First-principles data

HSE06@PBE run on GaAl3N4 (Cm), -1.5% biaxial strain in the (001) plane finished: computed E_g^dir = 5.000 eV [expt.: Al0.75Ga0.25N (alloy, wurtzite, P63mc): band gap = 5.25 eV (film, 300 K, deep-UV photoluminescence)]
PBE run on cubic BaZrO3 (Pm-3m), at 6 GPa finished: computed E_g = 3.28 eV [expt.: BaZrO3 (cubic perovskite, Pm-3m) at ambient pressure: band gap = 5.3 eV]
r2SCAN run on KBe2BO3F2 (R32), at 5 GPa finished: atomic volume = 9.8 Å3/atom [expt.: KBe2BO3F2 (R32) at ambient pressure: volume = 11.78 Å³/atom (diffraction)]
PET-OMat-S (machine-learned potential) run on AgCo (P-6m2) finished: heat of formation = 0.44 eV per atom
r²SCAN+D3(BJ)-ATM run on MoNbS4 (P-6m2), +3% biaxial strain parallel to (0001) finished: DOS at the Fermi level = 0.496 states/eV per atom, energy difference ΔE with respect to the unstrained lattice = 26.90 meV per atom, half-trace of the in-plane stress tensor (compression negative) = 7.196 GPa
PET-OMat-S (machine-learned potential) run on scheelite-type hafnium germanate finished: atomic volume = 10.5 Å3/atom [expt.: volume = 10.34 Å³/atom (diffraction)]
PET-MAD-S 1.6 (machine-learned potential) run on PbGe (F-43m) finished: energy per atom referenced to the I-4m2 structure = -108.5 meV per atom
MACE-MPA-0 (machine-learned potential) run on Ga3YSc2N6 (Cm) finished: atomic volume = 11.8 Å3/atom
PBEsol run on AlCu7 (R-3m), -2.4% biaxial strain parallel to (11-20) finished: atomic volume = 11.6 Å3/atom
PBE+D3(BJ) run on LaSbN2I2 (Pmm2), under an applied pressure of 2 GPa finished: computed E_g = 0.00 eV
r2SCAN run on I2O5 (P21/c), -1.5% biaxial strain in the (010) plane finished: atomic volume = 15.4 Å3/atom
PBEsol run on MgCu2-type Al2Sc, +1.5% uniaxial deformation along [111] finished: atomic volume = 17.9 Å3/atom
HSE06@PBE run on β-quartz silica, +3% biaxial strain parallel to (10-10) finished: computed E_g^dir = 7.263 eV [expt.: unstrained SiO2 (P42/mnm): optical gap = 8.75 eV (single crystal, 290 K, optical absorption threshold)]
HSE06@PBE run on HgK2O2 (I4/mmm), -2% biaxial strain parallel to (110) finished: computed E_g = 3.52 eV
PET-MAD-S 1.6+D3(BJ) (machine-learned potential) run on Al4Te2SeS (P3m1) finished: heat of formation = -0.63 eV per atom
PET-MAD-S 1.6 (machine-learned potential) run on Zn4CdS3Se2 (R3m) finished: stiffness matrix element C44 = 22.04 GPa, isotropic Poisson ratio (VRH) = 0.320, polycrystalline longitudinal sound velocity = 4.600 km s⁻¹, aggregate shear-wave velocity V_S = 2.366 km s⁻¹, elastic-constant Debye temperature T_D = 281.7 K
RPBE run on Al4Ce (I4/mmm) finished: atomic volume = 21.0 Å3/atom
PET-OMAD-S (machine-learned potential) run on Ag4HfS4 (I-42m) (remark: without LO-TO splitting) finished: highest Γ-point phonon frequency = 383 cm⁻¹
PET-OMat-S (machine-learned potential) run on IrNiGeSi (Pmc21), +2.4% uniaxial strain along [001] finished: atomic volume = 14.1 Å3/atom
PBEsol+D3 run on AlBN2 (P-4m2), +1% biaxial strain parallel to (100) (remark: doubtful) finished: hole effective mass m_h* harmonically averaged over directions = 0.724 m0
PBE run on Al2LuYO6 (I-42m) finished: conduction-band effective mass = 0.71 m0
RPBE run on rutile hafnium oxide (P4_2/mnm) finished: computed E_g^dir = 3.895 eV [expt.: HfO2 (phase not stated): smallest direct gap = 5.9 eV]
PET-OMAD-S+D3(BJ) (machine-learned potential) run on wurtzite gallium antimonide, +1% biaxial strain parallel to (0001) finished: energy difference ΔE with respect to the unstrained lattice = 2.035 meV per atom, half-trace of the in-plane stress tensor (compression negative) = 1.156 GPa
PBE run on Ti2LaS4I (P4/mmm) finished: bulk elastic modulus = 56 GPa